First-principles data

compound  symmetry  case  functional  result  experiment
cubic trivanadium silicide  -  P = 4 GPa  r2SCAN meta-GGA  unit-cell parameter a 4.653 Å; density 5.964 g cm⁻³; average nearest-neighbor distance 2.395 Å; minimum first-shell distance around V 2.326 Å; largest V–ligand distance in the first coordination shell 2.849 Å; (V − V<sub>0</sub>)/V<sub>0</sub> -1.871 %  V3Si (A15, Pm-3n) at ambient pressure: density 5.7 g/cm³; V3Si (Pm-3n) at ambient pressure: a = 4.712 Å
CeRuPO  P4/nmm  -  DFT (PBEsol)  unit-cell parameter a 3.975 Å; unit-cell edge length c 7.879 Å; density 7.687 g cm⁻³; average nearest-neighbor distance 2.316 Å; minimum first-shell distance around P 2.311 Å; largest P–ligand distance in the first coordination shell 2.311 Å  a = 4.026, c = 8.256 Å (powder)
Bi<sub>5</sub>SbSe<sub>4</sub>Te<sub>5</sub>  Cm, monoclinic  under biaxial strain of -2.4% in the (001) plane  PBE+D3(BJ)  unit-cell parameter a 21.59 Å; unit-cell edge length b 4.158 Å; unit-cell edge length c 11.16 Å; density 7.760 g cm⁻³; average nearest-neighbor distance 2.940 Å; minimum first-shell distance around Sb 2.952 Å  -
CdMnHf2O6  Pmc21  -  PBE+U  unit-cell parameter a 7.982 Å; unit-cell edge length b 5.482 Å; unit-cell edge length c 5.652 Å  -
Sr<sub>2</sub>HfSnO<sub>6</sub>  P4/mmm, tetragonal  P = 10 GPa  DFT (PBEsol)  unit-cell parameter a 4.017 Å; unit-cell edge length c 7.981 Å; density 7.330 g cm⁻³; average nearest-neighbor distance 2.163 Å; minimum first-shell distance around Sr 2.819 Å; largest Sr–ligand distance in the first coordination shell 2.843 Å  -
MoReS<sub>2</sub>Se<sub>2</sub>  -  nanosheet, uniaxial ΔL/L<sub>0</sub> = +1.5% along the in-plane direction orthogonal to a shortest lattice vector  DFT (PBEsol)  unit-cell parameter a 3.131 Å; unit-cell edge length b 5.632 Å; average nearest-neighbor distance 2.422 Å; vertical distance between the top and bottom atoms 3.418 Å; minimum first-shell distance around S 2.361 Å; largest S–ligand distance in the first coordination shell 2.459 Å  -
BaYCrO<sub>4</sub>  Pnma, orthorhombic  -  PBE+U  unit-cell parameter a 6.722 Å; unit-cell edge length b 5.761 Å; unit-cell edge length c 9.994 Å  -
YSc2GaN4  C2/m  -  DFT (PBEsol)  unit-cell parameter a 10.61 Å; unit-cell edge length b 3.197 Å; unit-cell edge length c 5.552 Å; density 5.429 g cm⁻³; average nearest-neighbor distance 2.214 Å; conventional-cell β 98.55 deg  -
SnSi<sub>5</sub>C<sub>4</sub>Ge<sub>2</sub>  Pmm2, orthorhombic  -  DFT (PBE)  unit-cell parameter a 3.404 Å; unit-cell edge length b 3.410 Å; unit-cell edge length c 15.09 Å; density 4.289 g cm⁻³; average nearest-neighbor distance 2.071 Å  -
LaBiGa<sub>2</sub>O<sub>6</sub>  P4/mmm, tetragonal  P = 6 GPa  DFT (PBE)  unit-cell parameter a 3.870 Å; unit-cell edge length c 7.728 Å; density 8.370 g cm⁻³; average nearest-neighbor distance 2.092 Å; minimum first-shell distance around Ga 1.923 Å; largest Ga–ligand distance in the first coordination shell 1.941 Å  -
BaSrRu<sub>2</sub>O<sub>6</sub>  Amm2, orthorhombic  under biaxial strain of +1% in the (010) plane  DFT (PBEsol)  unit-cell parameter a 7.528 Å; unit-cell edge length b 3.229 Å; unit-cell edge length c 10.40 Å; density 6.872 g cm⁻³; average nearest-neighbor distance 2.116 Å; minimum first-shell distance around Ru 1.947 Å  -
SnSi<sub>11</sub>  C222, orthorhombic  -  r2SCAN meta-GGA  unit-cell parameter a 2.717 Å; unit-cell edge length b 6.855 Å; unit-cell edge length c 21.01 Å; density 3.630 g cm⁻³; average nearest-neighbor distance 2.494 Å; minimum first-shell distance around Sn 2.717 Å  -